Calculated properties

- Pd₂CoFeP₂ (#115): rSCAN near-Fermi-level density of states (DOS, window half-width ≈ 0.4 eV) 0.532 states/eV per atom
- Ir₃CuY₄ (#229): GGA-PBEsol near-Fermi-level density of states (DOS, window half-width ≈ 0.4 eV) 0.497 states/eV per atom, ω_max(Γ) of the simulation cell 200.9 cm⁻¹, ΔE_mix vs. Pm3̄m YIr and Pm3̄m YCu -30.94 meV per atom
- LuYH₄ (#123), 1/1 SL: HISS+SOC near-Fermi-level density of states (DOS, window half-width ≈ 0.4 eV) 0.169 states/eV per atom
- GaBAsSb (#156): r²SCAN (remark: doubtful) near-Fermi-level density of states (DOS, window half-width ≈ 0.4 eV) 0.100 states/eV per atom
- Ti3GaC (Pm-3m): LDA (VWN) near-Fermi-level density of states (DOS, window half-width ≈ 0.4 eV) 0.688 states/eV per atom
- La5YAu4Ag2 (I4mm): GGA-PBEsol near-Fermi-level density of states (DOS, window half-width ≈ 0.4 eV) 0.931 states/eV per atom, arithmetic mean of the Voigt and Reuss shear moduli 19.37 GPa, E_VRH 53.26 GPa, elastic stiffness coefficient c11 101.4 GPa, elastic stiffness coefficient c12 52.26 GPa, elastic stiffness coefficient c13 61.10 GPa
- theta-MnN (I4/mmm), +2.4% biaxial strain in the (001) plane: DFT-LDA near-Fermi-level density of states (DOS, window half-width ≈ 0.4 eV) 0.550 states/eV per atom, highest spin magnetic moment among all atomic sites 3.039 Bohr magnetons; vs experiment: unstrained MnN (theta-MnN, tetragonally distorted NaCl type, I4/mmm): ordered moment 3.3 μB (for Mn, 300 K, neutron powder diffraction)
- Ni₂TiSi₂ (#69): DFT-LDA near-Fermi-level density of states (DOS, window half-width ≈ 0.4 eV) 0.665 states/eV per atom
- Cd₅ZnNi₄Pd₂ (#139): HSE near-Fermi-level density of states (DOS, window half-width ≈ 0.4 eV) 0.300 states/eV per atom, ΔE_mix vs. P4/mmm PdNi₂Zn₃ and P4/mmm PdNi₂Cd₃ 11.58 meV per atom
- Al₂NiCo₅ (#139): r²SCAN+rVV10 near-Fermi-level density of states (DOS, window half-width ≈ 0.4 eV) 0.635 states/eV per atom, DOS spin polarization near E_F -57.53 %, highest spin magnetic moment among all atomic sites 1.615 Bohr magnetons
- WSn3S6Te2 (P3m1): r²SCAN+rVV10 near-Fermi-level density of states (DOS, window half-width ≈ 0.4 eV) 0.198 states/eV per atom
- Ni₁₀PtFe (#12), -2.4% strain applied along the [010] axis: HSE near-Fermi-level density of states (DOS, window half-width ≈ 0.4 eV) 0.215 states/eV per atom, DOS spin polarization near E_F -2.96 %, highest spin magnetic moment among all atomic sites 3.475 Bohr magnetons, strain energy 2.761 meV per atom, σ_uniaxial (tensile > 0) -3.375 GPa
- Ta₄Nb₄SiGe₃ (#38): GGA-PBEsol (remark: doubtful) near-Fermi-level density of states (DOS, window half-width ≈ 0.4 eV) 0.552 states/eV per atom
- Ni₂TaGe₃ (#123): r²SCAN near-Fermi-level density of states (DOS, window half-width ≈ 0.4 eV) 0.504 states/eV per atom, ω_max(Γ) of the simulation cell 231.3 cm⁻¹
- In₂CdPt₉ (#164): HSEsol+SOC near-Fermi-level density of states (DOS, window half-width ≈ 0.4 eV) 0.574 states/eV per atom, ΔE_mix vs. Pm3̄m Pt₃In and Pm3̄m Pt₃Cd 2.973 meV per atom
- Lu2HfIr3Co3In3 (Imm2): GGA-PBEsol (remark: not the ground state) near-Fermi-level density of states (DOS, window half-width ≈ 0.4 eV) 0.492 states/eV per atom, DOS spin polarization near E_F 18.48 %, ω_max(Γ) of the simulation cell 195.3 cm⁻¹, highest spin magnetic moment among all atomic sites 0.584 Bohr magnetons, ΔE_mix vs. F4̄3m LuIrCoIn and F4̄3m HfIrCoIn -10.35 meV per atom